Computed values

Within DFT (PBE), Bi2Se3O10 (C2/c) (under biaxial strain of -1.2% in the (001) plane) is found to have an E_strained − E_unstrained of 1.131 meV/atom and an average in-plane stress (σ_xx + σ_yy)/2 (tensile > 0) of -0.639 GPa.
intermetallic WMo2 (P-3m1) (under biaxial strain of +1% in the (0001) plane) was studied in SCAN, where its average DOS within approximately ±0.2 eV of the Fermi level equals 0.508 states/eV per atom, its average v_F equals 8.003 10⁵ m/s, its E_strained − E_unstrained equals 4.242 meV/atom and its average in-plane stress (σ_xx + σ_yy)/2 (tensile > 0) equals 4.451 GPa.
the bismuth tungsten vanadium oxide BiWVO6 (C2/m) was studied in PBE+U, where its length of lattice vector a equals 16.25 angstrom, its b lattice parameter equals 3.748 angstrom, its lattice parameter c equals 8.162 angstrom and its lattice angle β of the conventional cell equals 96.60 degrees.
the lanthanum scandium nitride LaSc3N4 (Pm-3m) (Imma-ordered, unlike-pair fraction 50%) was studied in PET-OMAD-S (machine-learned potential), where its ΔE relative to the Cmmm configuration equals 135.1 meV/atom.
MoSeTe (Pm) (+1.6% biaxial strain in the (001) plane) was studied in vdW-DF-C09, where its directional harmonic mean hole mass ⟨1/m_h*⟩⁻¹ equals 1.255 m₀, its E_strained − E_unstrained equals 6.074 meV/atom and its average in-plane stress (σ_xx + σ_yy)/2 (tensile > 0) equals 2.616 GPa.
Within DFT (LDA), Ti2Ni2GeSi3 (Pm) (+3% biaxial strain in the (001) plane, other dimensions held) is found to have an average DOS within approximately ±0.2 eV of the Fermi level of 0.627 states/eV per atom, an E_strained − E_unstrained of 23.48 meV/atom and an average in-plane stress (σ_xx + σ_yy)/2 (tensile > 0) of 8.780 GPa.
ordered GaP0.8As0.2 (R3m) was studied in GFN1-xTB (tight binding), where its VRH shear modulus G equals 37.65 GPa, its aggregate Young's modulus Y (VRH) equals 94.99 GPa, its C11 equals 123.1 GPa, its C12 equals 41.92 GPa, its C13 equals 34.23 GPa and its C33 equals 130.2 GPa.
Within DFT (LDA), the hafnium vanadium iridium oxide HfV2IrO8 (C2/m) is found to have a calculated band-gap energy of 0.00 eV.
intermetallic AuCo2Sn (P-6m2) (alternating spin-up and spin-down (0001) planes) was studied in DFT (PBEsol), where its net magnetization equals 0.00 μB per atom.
WSSe (P-3m1) was studied in PBE+D3(BJ), where its average volume per atom equals 18.6 Å³/atom.
BiAlO3 (R3m) (-1.5% biaxial strain in the (0001) plane) was studied in PBE+D3(BJ), where its average volume per atom equals 10.9 Å³/atom.
SrBiO2Cl (Cmcm) was studied in PBE0@PBE, where its calculated band-gap energy equals 5.39 eV. Measurements on SrBiO2Cl (Cmcm) find a band gap of 3.5 eV (powder).
Within DFT (LDA), Ba2PCl (R-3m) (+3% uniaxial strain parallel to [1-100]) is found to have an average volume per atom of 32.9 Å³/atom. When unstrained Ba2PCl (R-3m) is measured, the volume is 35.15 Å³/atom (diffraction).
Within PET-OMAD-S (machine-learned potential), the magnesium zinc nitride MgZn2N2 (P-3m1) is found to have a B_0 of 138 GPa.
Within DFT (r2SCAN), LiMnAsO5 (P-1) is found to have a largest atomic spin magnetic moment of 2.880 μB.
Within MACE-MPA-0 (machine-learned potential), Sr2HfZrO6 (Pmm2) is found to have an average volume per atom of 14.6 Å³/atom.
Within DFT (PBEsol), the sodium chromium nitride NaCrN2 (I-42d) is found to have an average DOS within approximately ±0.2 eV of the Fermi level of 0.525 states/eV per atom, a spin polarization around the Fermi energy of 11.16 % and a largest atomic spin magnetic moment of 0.698 μB.
Within DFT (r2SCAN), Ag2Nb3S6Te (Amm2) (under biaxial strain of +1.5% in the (001) plane) is found to have an average volume per atom of 20.1 Å³/atom.
ordered Al0.5Ga0.5Sb0.5As0.5 (Pmm2) was studied in DFT (PBEsol), where its average volume per atom equals 25.8 Å³/atom.
ordered Zr0.125Ti0.875N (P2/m) was studied in DFT (PBEsol), where its length of lattice vector a equals 5.210 angstrom, its b lattice parameter equals 3.005 angstrom, its lattice parameter c equals 9.982 angstrom, its theoretical density equals 5.807 g/cc, its average nearest-neighbor distance equals 2.101 angstrom and its lattice angle β of the conventional cell equals 99.95 degrees.
cubic CrN was studied in MACE-MPA-0 (machine-learned potential) (remark: not the ground state), where its average volume per atom equals 8.7 Å³/atom. In the lab, CrN (Fm-3m) shows a volume of 8.92 Å³/atom (diffraction).
Within DFT (r2SCAN), BN (F-43m) (-2.4% biaxial strain in the (001) plane) is found to have a calculated band-gap energy of 4.73 eV. In the lab, unstrained BN (zincblende, F-43m) shows a band gap of 6.2 eV (298 K).
Cs2Mn3PbF12 (R-3m) was studied in PBE+U, where its formation energy from the elements equals -2.90 eV atom⁻¹.
SnC2O6 (C2) was studied in DFT (PBEsol), where its directional harmonic mean hole mass ⟨1/m_h*⟩⁻¹ equals 2.078 m₀.
Within DFT (PBE), intermetallic PtPdAu6 (P4/mmm) (under biaxial strain of +2.4% in the (001) plane) (remark: doubtful) is found to have an E_strained − E_unstrained of 2.484 meV/atom.
Within hybrid DFT (HSE06), a sheet of GaSe (+1% biaxial strain in its plane) is found to have an electron affinity of 3.49 eV.
Zn7S4Se3 (R3m) was studied in DFT (PBEsol), where its formation energy from the elements equals -0.74 eV atom⁻¹.
Hf3Sn3N8 (R-3m) (+2% biaxial strain in the (11-20) plane) was studied in DFT (PBEsol), where its average volume per atom equals 13.5 Å³/atom.
Mg5HgO6 (C2/m) was studied in DFT (r2SCAN) (remark: doubtful: it includes the strain energy of another functional's geometry), where its formation energy from the elements equals -2.46 eV atom⁻¹.
intermetallic Lu2CoIn3 (P6_3/mmc) (ISPIN = 1) was studied in DFT (PBE), where its average DOS within approximately ±0.4 eV of the Fermi level equals 0.669 states/eV per atom.
ordered NbMoGe0.5Si3.5 (P4mm) was studied in DFT (r2SCAN), where its average volume per atom equals 14.2 Å³/atom.
the gallium antimonide GaSb (under biaxial strain of +1.5% in the (110) plane) was studied in PET-OMat-S+D3(BJ) (machine-learned potential), where its E_strained − E_unstrained equals 4.140 meV/atom and its average in-plane stress (σ_xx + σ_yy)/2 (tensile > 0) equals 1.530 GPa.